| Formula | Symmetry | System | Functional | Remark | Result | experiment |
|---|---|---|---|---|---|---|
| AlGaCaS4 | C2/c, #15 | Zn-for-Ga substitution, 1 of 6 replaced | HSE06 | - | calculated widest gap near the Fermi level 2.348 eV; net spin moment of the cell 1 μB; largest spin moment on one atom 0.148 μB | - |
| Ti2Pt2GeSi | R3m | Hf substituting for Ti (site 1 of 4), 8.33% Hf | HISS | - | calculated widest gap near the Fermi level 1.810 eV; calculated gap between filled and empty levels 1.810 eV | - |
| Sn2CdS3 | Imm2, #44 | neutral Cd-site vacancy, cell size N_atoms = 30 | HSE06 | - | calculated widest gap near the Fermi level 0.525 eV; calculated gap between filled and empty levels 0.000 eV | - |
| chalcopyrite silver gallium selenide | - | Nb-for-Ga substitution, 1 of 8 replaced | HSE06 | doubtful | calculated widest gap near the Fermi level 0.617 eV | undoped AgGaSe2 (I-42d): band gap 1.8 eV (powder, optical band gap) |
| SnAs | - | Al substituting for As in a sheet, 1 in 18 | r2SCAN | - | calculated widest gap near the Fermi level 1.079 eV; calculated gap between filled and empty levels 1.079 eV | - |
| SnGeS2Se2 | P3m1, #156 | neutral Ge interstitial, cell size N_atoms = 24 | r2SCAN+D3(BJ) | - | calculated widest gap near the Fermi level 0.312 eV; calculated gap between filled and empty levels 0.000 eV | - |
| magnesium tetraboride | Pnma, #62 | Ag-for-Mg substitution, 1 of 8 replaced | r2SCAN | - | calculated widest gap near the Fermi level 0.307 eV; calculated gap between filled and empty levels 0.000 eV | - |
| AlB2N3 | P6_3mc, #186 | Si-for-Al substitution, 25% Si doping | HSE06 | - | calculated widest gap near the Fermi level 2.036 eV; calculated gap between filled and empty levels 1.007 eV; net spin moment of the cell 1 μB; largest spin moment on one atom 0.140 μB | - |
| chalcopyrite silver aluminum telluride | - | Y-for-Ag substitution, 1 of 10 replaced | LDA | doubtful: the moment doesn't fit the electron count, so bands are partly filled on this k-mesh | calculated widest gap near the Fermi level 0.977 eV; calculated gap between filled and empty levels 0.000 eV | undoped AgAlTe2 (chalcopyrite, I-42d): band gap 2.27 eV (300 K) |
| Pb10S9Se | C2/m | - | LDA | - | calculated widest gap near the Fermi level 0.242 eV; calculated gap between filled and empty levels 0.242 eV | - |
| skippenite (Bi2Se2Te) | R-3m | - | HISS+SOC | - | calculated widest gap near the Fermi level 0.374 eV; calculated gap between filled and empty levels 0.374 eV | Bi2Se2Te (alloy, R-3m): band gap 0.25 eV (ARPES at 10-80 K) |
| stannite copper cadmium tin sulfide | - | Te-for-Sn substitution, 1 of 4 replaced | HSE12s | - | calculated widest gap near the Fermi level 1.191 eV; calculated gap between filled and empty levels 1.191 eV | undoped Cu2CdSnS4 (stannite, I-42m): band gap 1.29 eV (direct) |
| Ag2Ga2Se3Te | C2 | Sn substituting for Ga, 1 in 8 | HSE06 | - | calculated widest gap near the Fermi level 0.721 eV; calculated gap between filled and empty levels 0.000 eV | - |
| Ti4Pb3SrO12 | Amm2, #38 | Sn-for-Pb substitution (site 1 of 3), 1 of 6 replaced | DSH | - | calculated widest gap near the Fermi level 3.294 eV; calculated gap between filled and empty levels 3.294 eV | - |
| RbHgBiBr6 | P312 | neutral Ar interstitial, 27-atom cell | ωB97X | - | calculated widest gap near the Fermi level 8.000 eV; calculated gap between filled and empty levels 8.000 eV | - |
| germanium disulfide | Fdd2, #43 | C-for-Ge substitution (site 2 of 2), 1 of 12 replaced | HSE06 | - | calculated widest gap near the Fermi level 3.338 eV; calculated gap between filled and empty levels 3.338 eV | undoped GeS2 (phase not stated): band gap 3.4 eV |